Computed values

Ba$_3$Bi$_2$ZnO$_9$ (P-3m1)
functional: r2SCAN
remark: metallic, and in good metals electrons carry most of the heat
bulk-to-shear modulus ratio: 1.93
longitudinal wave velocity: 5.12 km/s
shear wave velocity: 2.83 km/s
mean sound velocity v$_m$: 3.15 km/s
Debye temperature: 382 K
theoretical minimum κ$_L$: 0.99 W/(m·K)

La3Mg4Si4 (Immm)
functional: r2SCAN
remark: metallic, and in good metals electrons carry most of the heat
bulk-to-shear modulus ratio: 1.38
longitudinal wave velocity: 5.60 km/s
shear wave velocity: 3.40 km/s
mean sound velocity v$_m$: 3.75 km/s
Debye temperature: 390 K
theoretical minimum κ$_L$: 0.84 W/(m·K)

UO$_2$(SeO$_3$) (P2$_1$/m)
functional: r2SCAN+rVV10
bulk-to-shear modulus ratio: 1.44
longitudinal wave velocity: 3.24 km/s
shear wave velocity: 1.94 km/s
mean sound velocity v$_m$: 2.15 km/s
Debye temperature: 261 K
theoretical minimum κ$_L$: 0.66 W/(m·K)

Y2MoCrSi2C (Cm)
functional: r2SCAN
remark: metallic, and in good metals electrons carry most of the heat
bulk-to-shear modulus ratio: 1.56
longitudinal wave velocity: 6.46 km/s
shear wave velocity: 3.80 km/s
mean sound velocity v$_m$: 4.21 km/s
Debye temperature: 489 K
theoretical minimum κ$_L$: 1.2 W/(m·K)

YZn3Ga (I4mm)
functional: r2SCAN
remark: metallic, and in good metals electrons carry most of the heat
bulk-to-shear modulus ratio: 1.78
longitudinal wave velocity: 4.79 km/s
shear wave velocity: 2.72 km/s
mean sound velocity v$_m$: 3.02 km/s
Debye temperature: 345 K
theoretical minimum κ$_L$: 0.84 W/(m·K)

Ta$_6$WFe (I4/mmm)
functional: r2SCAN
remark: metallic, and in good metals electrons carry most of the heat
bulk-to-shear modulus ratio: 2.64
longitudinal wave velocity: 4.40 km/s
shear wave velocity: 2.21 km/s
mean sound velocity v$_m$: 2.48 km/s
Debye temperature: 287 K
theoretical minimum κ$_L$: 0.75 W/(m·K)

YCo$_{12}$B$_6$ (R-3m)
functional: r2SCAN
remark: metallic, and in good metals electrons carry most of the heat
bulk-to-shear modulus ratio: 1.83
longitudinal wave velocity: 6.93 km/s
shear wave velocity: 3.90 km/s
mean sound velocity v$_m$: 4.34 km/s
Debye temperature: 604 K
theoretical minimum κ$_L$: 1.8 W/(m·K)
experiment: Debye temperature = 580 K (calorimetric, specific heat)

La$_6$SiP$_2$S$_3$ (C2/m)
functional: r2SCAN+rVV10
remark: metallic, and in good metals electrons carry most of the heat
bulk-to-shear modulus ratio: 1.72
longitudinal wave velocity: 5.13 km/s
shear wave velocity: 2.94 km/s
mean sound velocity v$_m$: 3.26 km/s
Debye temperature: 324 K
theoretical minimum κ$_L$: 0.68 W/(m·K)

YAlO$_3$ perovskite
functional: r2SCAN
bulk-to-shear modulus ratio: 1.67
longitudinal wave velocity: 8.39 km/s
shear wave velocity: 4.84 km/s
mean sound velocity v$_m$: 5.38 km/s
Debye temperature: 739 K
theoretical minimum κ$_L$: 2.1 W/(m·K)
experiment: longitudinal speed of sound = 8.127 km/s (isotropic value from measured K), transverse speed of sound = 4.57 km/s (perovskite structure, polycrystal)

Zr$_3$Ru$_3$Ge$_2$B (P-62m)
functional: r2SCAN
remark: metallic, and in good metals electrons carry most of the heat
bulk-to-shear modulus ratio: 1.76
longitudinal wave velocity: 6.27 km/s
shear wave velocity: 3.56 km/s
mean sound velocity v$_m$: 3.96 km/s
Debye temperature: 474 K
theoretical minimum κ$_L$: 1.2 W/(m·K)

ScFeSi (Pnma)
functional: r2SCAN
remark: metallic, and in good metals electrons carry most of the heat
bulk-to-shear modulus ratio: 1.58
longitudinal wave velocity: 6.64 km/s
shear wave velocity: 3.89 km/s
mean sound velocity v$_m$: 4.31 km/s
Debye temperature: 516 K
theoretical minimum κ$_L$: 1.3 W/(m·K)

terlinguaite (Hg$_2$OCl)
functional: r2SCAN
bulk-to-shear modulus ratio: 3.00
longitudinal wave velocity: 2.96 km/s
shear wave velocity: 1.42 km/s
mean sound velocity v$_m$: 1.60 km/s
Debye temperature: 173 K
theoretical minimum κ$_L$: 0.43 W/(m·K)

CuPt-ordered InGaSb$_2$ (R3m)
functional: r2SCAN+rVV10
bulk-to-shear modulus ratio: 1.84
longitudinal wave velocity: 3.90 km/s
shear wave velocity: 2.19 km/s
mean sound velocity v$_m$: 2.43 km/s
Debye temperature: 229 K
theoretical minimum κ$_L$: 0.46 W/(m·K)

TiAlB$_4$ (Immm)
functional: r2SCAN
remark: metallic, and in good metals electrons carry most of the heat
bulk-to-shear modulus ratio: 1.17
longitudinal wave velocity: 11.2 km/s
shear wave velocity: 7.07 km/s
mean sound velocity v$_m$: 7.78 km/s
Debye temperature: 1135 K
theoretical minimum κ$_L$: 3.4 W/(m·K)

La$_2$YCu$_6$ (P6/mmm)
functional: r2SCAN
remark: metallic, and in good metals electrons carry most of the heat
bulk-to-shear modulus ratio: 3.96
longitudinal wave velocity: 3.82 km/s
shear wave velocity: 1.66 km/s
mean sound velocity v$_m$: 1.87 km/s
Debye temperature: 206 K
theoretical minimum κ$_L$: 0.54 W/(m·K)

Mn5Si (Amm2)
functional: r2SCAN
remark: metallic, and in good metals electrons carry most of the heat
bulk-to-shear modulus ratio: 1.37
longitudinal wave velocity: 5.40 km/s
shear wave velocity: 3.29 km/s
mean sound velocity v$_m$: 3.63 km/s
Debye temperature: 457 K
theoretical minimum κ$_L$: 1.2 W/(m·K)

BaNi$_2$F$_6$ (P-31m)
functional: r2SCAN+U
bulk-to-shear modulus ratio: 3.02
longitudinal wave velocity: 4.82 km/s
shear wave velocity: 2.31 km/s
mean sound velocity v$_m$: 2.59 km/s
Debye temperature: 312 K
theoretical minimum κ$_L$: 0.86 W/(m·K)

Ni$_{12}$Ga$_3$Si (P4/mmm)
functional: r2SCAN
remark: metallic, and in good metals electrons carry most of the heat
bulk-to-shear modulus ratio: 2.14
longitudinal wave velocity: 6.19 km/s
shear wave velocity: 3.32 km/s
mean sound velocity v$_m$: 3.71 km/s
Debye temperature: 498 K
theoretical minimum κ$_L$: 1.5 W/(m·K)

Pd$_8$Si$_2$P (C2/m)
functional: r2SCAN
remark: metallic, and in good metals electrons carry most of the heat
bulk-to-shear modulus ratio: 4.34
longitudinal wave velocity: 4.87 km/s
shear wave velocity: 2.04 km/s
mean sound velocity v$_m$: 2.31 km/s
Debye temperature: 283 K
theoretical minimum κ$_L$: 0.84 W/(m·K)

Ca2HfNbN4 (P2/m)
functional: r2SCAN
remark: metallic, and in good metals electrons carry most of the heat
bulk-to-shear modulus ratio: 1.31
longitudinal wave velocity: 7.58 km/s
shear wave velocity: 4.66 km/s
mean sound velocity v$_m$: 5.14 km/s
Debye temperature: 660 K
theoretical minimum κ$_L$: 1.7 W/(m·K)

LiCaMgSiN3 (C2/m)
functional: r2SCAN
bulk-to-shear modulus ratio: 1.53
longitudinal wave velocity: 8.44 km/s
shear wave velocity: 4.99 km/s
mean sound velocity v$_m$: 5.53 km/s
Debye temperature: 728 K
theoretical minimum κ$_L$: 2.0 W/(m·K)

BaZnOSe (Cmcm)
functional: r2SCAN
bulk-to-shear modulus ratio: 1.67
longitudinal wave velocity: 4.23 km/s
shear wave velocity: 2.44 km/s
mean sound velocity v$_m$: 2.71 km/s
Debye temperature: 293 K
theoretical minimum κ$_L$: 0.67 W/(m·K)

AgZn2InTe4 (I-42m)
functional: r2SCAN+rVV10
bulk-to-shear modulus ratio: 2.63
longitudinal wave velocity: 3.53 km/s
shear wave velocity: 1.78 km/s
mean sound velocity v$_m$: 1.99 km/s
Debye temperature: 189 K
theoretical minimum κ$_L$: 0.40 W/(m·K)

C$_{20}$H$_{14}$MnO$_{10}$ (P-1)
functional: r2SCAN+rVV10
bulk-to-shear modulus ratio: 2.22
longitudinal wave velocity: 4.29 km/s
shear wave velocity: 2.28 km/s
mean sound velocity v$_m$: 2.54 km/s
Debye temperature: 360 K
theoretical minimum κ$_L$: 1.1 W/(m·K)

VPdAu (C2/c)
functional: r2SCAN
remark: metallic, and in good metals electrons carry most of the heat
bulk-to-shear modulus ratio: 2.53
longitudinal wave velocity: 4.34 km/s
shear wave velocity: 2.21 km/s
mean sound velocity v$_m$: 2.48 km/s
Debye temperature: 296 K
theoretical minimum κ$_L$: 0.79 W/(m·K)

Y3IrIn3Si2 (P-62m)
functional: r2SCAN
remark: metallic, and in good metals electrons carry most of the heat
bulk-to-shear modulus ratio: 1.49
longitudinal wave velocity: 4.96 km/s
shear wave velocity: 2.95 km/s
mean sound velocity v$_m$: 3.27 km/s
Debye temperature: 350 K
theoretical minimum κ$_L$: 0.78 W/(m·K)

ZrTiRu (Imma)
functional: r2SCAN
remark: metallic, and in good metals electrons carry most of the heat
bulk-to-shear modulus ratio: 3.49
longitudinal wave velocity: 5.46 km/s
shear wave velocity: 2.48 km/s
mean sound velocity v$_m$: 2.80 km/s
Debye temperature: 321 K
theoretical minimum κ$_L$: 0.86 W/(m·K)

WRuB (C2/m)
functional: r2SCAN
remark: metallic, and in good metals electrons carry most of the heat
bulk-to-shear modulus ratio: 2.45
longitudinal wave velocity: 6.06 km/s
shear wave velocity: 3.11 km/s
mean sound velocity v$_m$: 3.49 km/s
Debye temperature: 459 K
theoretical minimum κ$_L$: 1.3 W/(m·K)

LiLaP$_4$O$_{12}$ (C2/c)
functional: r2SCAN
bulk-to-shear modulus ratio: 1.72
longitudinal wave velocity: 5.50 km/s
shear wave velocity: 3.15 km/s
mean sound velocity v$_m$: 3.50 km/s
Debye temperature: 442 K
theoretical minimum κ$_L$: 1.2 W/(m·K)

GdY15O24 (C2)
functional: r2SCAN
bulk-to-shear modulus ratio: 2.26
longitudinal wave velocity: 6.74 km/s
shear wave velocity: 3.55 km/s
mean sound velocity v$_m$: 3.97 km/s
Debye temperature: 480 K
theoretical minimum κ$_L$: 1.3 W/(m·K)

Ti2MnPdSb2 (R3m)
functional: r2SCAN
remark: metallic, and in good metals electrons carry most of the heat
bulk-to-shear modulus ratio: 1.95
longitudinal wave velocity: 4.84 km/s
shear wave velocity: 2.67 km/s
mean sound velocity v$_m$: 2.98 km/s
Debye temperature: 331 K
theoretical minimum κ$_L$: 0.79 W/(m·K)

Y$_2$As (Pnma)
functional: r2SCAN+rVV10
remark: metallic, and in good metals electrons carry most of the heat
bulk-to-shear modulus ratio: 1.59
longitudinal wave velocity: 4.70 km/s
shear wave velocity: 2.75 km/s
mean sound velocity v$_m$: 3.05 km/s
Debye temperature: 307 K
theoretical minimum κ$_L$: 0.65 W/(m·K)